Simulation summary

Zr2VIn3 (R-3m), on the lattice of Zr2VAl3 by AM05 -> net spin moment 0.11 Bohr magnetons per atom
Bi4Sb2S3 (P-3m1), biaxially strained by +2.25% in the (0001) plane, cell otherwise fixed by DD-r2SCANH -> theoretical energy gap 0.66 eV
ordered In0.4Al0.6As (I-4m2), 2 GPa by DFT (r2SCAN) -> lowest zone-centre optic mode frequency (negative when imaginary) 49.63 1/cm
SeO2 (P42/mbc) by HSE06+D3(BJ) -> volume 14.4 Å3/atom; vs observed: volume = 14.58 Å³/atom (139 K, diffraction)
CGeSi6 (R3m) by GFN1-xTB (tight binding) -> volume 19.7 Å3/atom
V2Co3 (I4/mmm) by DFT-LDA -> theoretical energy gap 0.00 eV
2H-tantalum disulfide, ε_biax = -1.5% in the (0001) plane by r2SCAN+D3(BJ) -> lowest zone-centre optic mode frequency (negative when imaginary) 26.10 1/cm
Tl2ZnF4 (I4/mmm) by DFT-LDA -> volume 15.8 Å3/atom
Hf3CuAl3Si2 (P-62m) by HISS -> theoretical energy gap 0.00 eV
CaPd2Zn2 (I4/mmm) by DFT (r2SCAN) -> electron-phonon resistivity at 300 K 10.6 micro-ohm cm
Nb3W3Mo3MnFe2 (Imm2) by SevenNet-0 (machine-learned potential) -> bulk modulus B_0 229 GPa
HfZrAl2 (Amm2) by DFT (r2SCAN) -> volume 19.2 Å3/atom
BaCu3O4 (Cmmm), +4.5% uniaxial strain along [001] by DFT (r2SCAN) (remark: doubtful: two programs disagree under PBEsol) -> maximum first-shell bond length around copper 1.930 Å
Sr4AsBiO (I4mm) by DFT-LDA -> volume 28.2 Å3/atom
In6As5N (P31m), +0.5% biaxial strain in the (10-10) plane by r2SCAN+D4 -> volume 25.7 Å3/atom
KCoO2 (P4/nmm), biaxially strained by +2% in the (001) plane, cell otherwise fixed by B3LYP (remark: not the ground state) -> maximum site-projected spin moment 2.867 μ_B, E(ε) − E(0) 7.337 meV/atom, ⟨σ_∥⟩ (tension positive) 3.765 GPa
MgBiO3 (R-3) by DFT-LDA (remark: doubtful) -> orientationally averaged electronic relative permittivity ε_r,∞ 6.727, zero-frequency electronic refractive index (directional average) 2.594
ZnScInSSe3 (P1) by PET-OMat-S (machine-learned potential) -> volume 27.8 Å3/atom
Bi2STeI2 (P3m1) by DFT-LDA -> volume 33.5 Å3/atom
AgAuAlAsS4 (P1) by DFT (r2SCAN) -> orientationally averaged electronic relative permittivity ε_r,∞ 7.199, zero-frequency electronic refractive index (directional average) 2.683
ordered Cd0.8Mg0.2S0.8Se0.2 (R3m) by hybrid DFT (HSE06) (remark: without LO-TO splitting) -> highest-frequency Γ mode without LO–TO splitting 367 1/cm
Au2P2Se3S (P1) by r2SCAN+D3(BJ) -> near-Fermi-level density of states (DOS, window half-width ≈ 0.4 eV) 0.161 states/eV per atom, ω_max(Γ) of the simulation cell 513.5 1/cm, mixing enthalpy with respect to Cm AuPS2 and Cm AuPSe2 10.88 meV/atom
MgYAg2Si2 (P-3m1) by PET-OMat-S (machine-learned potential) -> volume 19.0 Å3/atom
WVSiN (Pmm2) by optB88-vdW -> volume 12.3 Å3/atom